Calculated properties

1. rhombohedral Ba2CoGa (R3m, No. 160), at the lattice parameters of Ba2PtGa: DFT-PBEsol (remark: without LO-TO splitting) ω_max(Γ) 160 cm^-1
2. trigonal B3GaN4 (P3m1, No. 156): RPA@r2SCAN formation energy from the elements -0.77 eV atom⁻¹
3. tetragonal CsRbI2 (P4/mmm, No. 123): DFT-r2SCAN (remark: doubtful) directional harmonic mean hole mass ⟨1/m_h*⟩⁻¹ 0.973 m_e
4. MnP-type platinum silicide, uniaxially strained by +1% along [001]: DFT-r2SCAN V/N 15.1 Å³ per atom; vs observed: unstrained PtSi (Pnma): volume = 14.79 Å³/atom (diffraction)
5. tetragonal ZrAg5Ga (P4/mmm, No. 123): DFT-PBEsol (remark: without LO-TO splitting) ω_max(Γ) 194 cm^-1
6. trigonal In2AgSn2 (P-3m1, No. 164): DFT-HSE06 formation energy from the elements 0.11 eV atom⁻¹
7. wurtzite ZnO (P63mc), -1% biaxial strain in the (10-10) plane: DFT-PBEsol energy relative to the unstrained structure 1.342 meV per atom, half-trace of the in-plane stress tensor (compression negative) -1.814 GPa
8. Zn4SSe2Te (Cmmm): DFT-HSE06 minimum optical phonon frequency ω_min at the Γ point (imaginary modes negative) -97.90 cm^-1
9. chalcopyrite copper gallium diselenide (I-42d, No. 122): DFT-r2SCAN (remark: without LO-TO splitting) ω_max(Γ) 245 cm^-1; vs observed: highest zone-centre phonon = 273 cm⁻¹ (chalcopyrite, single crystal, E mode, Raman)
10. tetragonal CuAuIn2Te4 (I-4, No. 82): SevenNet-0 (machine-learned potential) V/N 32.9 Å³ per atom
11. trigonal BaCa2Br6 (P-31m, No. 162), uniaxially strained by -1.2% along [0001]: DFT-r2SCAN (remark: without LO-TO splitting) ω_max(Γ) 208 cm^-1
12. Na4RaP2 (R-3m), -3% uniaxial strain along [1-100], other dimensions held: r2SCAN+D3(BJ)+SOC calculated direct gap E_g,dir 1.309 eV